Simulation summary

Compound  Space group  Case  Functional  Remark  Result  expt.
Ti2Ta2Ru  I4/mmm, No. 139  on the lattice of Ti2Mo2Ru  DFT (r2SCAN)  -  average nearest-neighbor distance 2.673 Å; average distance from the Ta site to its 14 nearest neighbors 2.913 Å  -
Ta3MoGe2C2  P3m1, No. 156  -  rev-vdW-DF2  doubtful: it includes the strain energy of another functional's geometry  E_form -0.4 eV atom⁻¹  -
IF5  Cmc2_1, No. 36  -  PET-OMAD-S+D3(BJ) (machine-learned potential)  doubtful: it relaxed to a cell whose proportions differ from the given one's by over 8%  V/N 17 Å^3/atom  IF5 (C2/c): volume 15.91 Å³/atom (diffraction)
Zr2Al  P63/mmc  on the lattice of Ti2Al  DFT (r2SCAN)  -  softest optical mode frequency at q = 0 (negative if unstable) 120.4 cm-1  -